* RbScTiO₄ (space group R-3): r²SCAN+rVV10 shear elastic modulus 25 GPa, Young's modulus 67 GPa
* EuCrO₃ (space group Pm-3m): PBE shear elastic modulus 94 GPa, Young's modulus 241 GPa
* galena (lead sulphide): r2SCAN shear elastic modulus 32 GPa, Young's modulus 81 GPa [experimental value: shear modulus = 31.9 GPa (galena, 298 K, isotropic average), Young's modulus = 83.3 GPa (galena, isotropic mean value for mineral)]
* WB₃P₅ (space group P6₃mc): r2SCAN shear elastic modulus 136.1 GPa, Young's modulus 320 GPa
* corundum (aluminium oxide): r²SCAN+U shear elastic modulus 165 GPa, Young's modulus 407 GPa [experimental value: shear modulus = 162 GPa (α (corundum), ceramic, 99.9% pure), Young's modulus = 390 GPa (α, ceramic)]
* CaRh₂Zn₃ (space group P6/mmm): r2SCAN shear elastic modulus 45 GPa, Young's modulus 120 GPa
* RbAuTe (space group P63/mmc): r2SCAN shear elastic modulus 16 GPa, Young's modulus 40 GPa
* Ba(BF₄)₂ (barium tetrafluoroborate) (space group C2/m): r²SCAN+rVV10 shear elastic modulus 19 GPa, Young's modulus 50 GPa
* Th3PaN (space group Pm-3m): r2SCAN shear elastic modulus 51 GPa, Young's modulus 130 GPa
* NbRuPd2 (space group P4/mmm): r2SCAN shear elastic modulus 115 GPa, Young's modulus 297 GPa
* H-phase Ti₂CS: r2SCAN shear elastic modulus 141 GPa, Young's modulus 338 GPa [experimental value: shear modulus = 125 GPa (211 MAX phase), Young's modulus = 316 GPa (polycrystal)]
* La2BiH3 (space group P-3m1): r2SCAN shear elastic modulus 34 GPa, Young's modulus 86 GPa
* Y₃Pb (space group Pm-3m): r2SCAN shear elastic modulus 32 GPa, Young's modulus 79 GPa
* CsTaSe₃ (space group Cmc2₁): r²SCAN+rVV10 shear elastic modulus 13 GPa, Young's modulus 32 GPa
* NaFeP (space group P4/nmm), no spin: r2SCAN shear elastic modulus 45 GPa, Young's modulus 108 GPa
* ReGaGe (space group P4/nmm): r2SCAN shear elastic modulus 152.4 GPa, Young's modulus 366 GPa
* Cu₂O₃ (dicopper trioxide) (space group P2₁/m): r²SCAN+rVV10 shear elastic modulus 44 GPa, Young's modulus 114 GPa
* TmIr₂PtB (space group P4/mmm): PBE shear elastic modulus 79 GPa, Young's modulus 211 GPa
* AlCrO₃ (space group R-3): r2SCAN shear elastic modulus 140 GPa, Young's modulus 353 GPa
* Li₂VO₂ (space group P-3m1): r2SCAN shear elastic modulus 85 GPa, Young's modulus 207 GPa
* ZrNi₂Si₂ (space group I4/mmm): PBE shear elastic modulus 82 GPa, Young's modulus 212 GPa
* MnSi(BO3)2 (space group R-3): r²SCAN+U shear elastic modulus 95 GPa, Young's modulus 242 GPa
* B₃O₄Cl (space group P2₁), spin-paired calculation: r²SCAN+rVV10 shear elastic modulus 25 GPa, Young's modulus 58.1 GPa
* ZrPd₃Cd₂ (space group P-3m1): r2SCAN shear elastic modulus 19 GPa, Young's modulus 55 GPa
* ThGeTe (space group I4/mmm): r2SCAN shear elastic modulus 46.3 GPa, Young's modulus 116 GPa
* NaAuBr₂ (space group R-3m): PBE shear elastic modulus 2.7 GPa, Young's modulus 8 GPa
* CeMn₃Cr₄O₁₂ (space group Im-3): r²SCAN+U shear elastic modulus 115 GPa, Young's modulus 293 GPa
* FeNiAs (space group P-62m): r2SCAN shear elastic modulus 52 GPa, Young's modulus 140 GPa
* W₃IrB₃ (space group Cmcm): r2SCAN shear elastic modulus 176 GPa, Young's modulus 454 GPa
* TbRhPtGe (space group Pna2₁): PBE shear elastic modulus 47.3 GPa, Young's modulus 127 GPa
* MnCuZn₂Sb₂ (space group P-4m2): r2SCAN shear elastic modulus 36 GPa, Young's modulus 92 GPa
* KNaRh₄As₄ (space group P4/mmm): r2SCAN shear elastic modulus 19 GPa, Young's modulus 51 GPa